Compound	Case	experimental value	Theory	Average electron speed at the Fermi level [10⁵ m/s]	Intraband plasma frequency ω_p (isotropic average) [eV]	Basal-plane Drude plasma energy ħω_p [eV]	c-axis Drude plasma frequency [eV]	Directionally averaged resistivity–mean free path product [10⁻¹⁶ Ω m²]	Resistivity–mean free path product in the basal plane [10⁻¹⁶ Ω m²]
3C-elemental silver	+0.75% biaxial strain in the (001) plane	unstrained Ag (Fm-3m): plasma energy = 9 eV (approximate, Drude plasma energy), plasma energy = 8.9 eV (Drude fit to optical data), plasma energy = 9.2 eV (optical constants)	revPBE	14.09	8.989	8.989	8.990	8.788	8.786